First-principles data

GaPO4 (I-4) was studied in SevenNet-0 (machine-learned potential), where its softest optical mode frequency at q = 0 (negative if unstable) equals 123.2 cm-1.
fcc Rh (at a pressure of 15 GPa) was studied in MS2, where its mean atomic volume equals 13.0 Å³ per atom. When Rh (Fm-3m) at ambient pressure is measured, the volume is 13.75 Å³/atom (diffraction).
Within rVV10, PtTaS2Se2 (C2/m) is found to have a formation energy of -0.54 eV per atom.
Within DFT-PBEsol, ScLaPbO4 (I4mm) is found to have a lattice parameter a of 3.914 Å, a lattice parameter c of 13.29 Å, a density ρ of 7.420 g cm⁻³, a nearest-neighbor distance averaged over all atoms of 2.132 Å, a smallest first-neighbour distance of lead of 2.151 Å and a maximum first-shell Pb–neighbour separation r_max of 2.151 Å.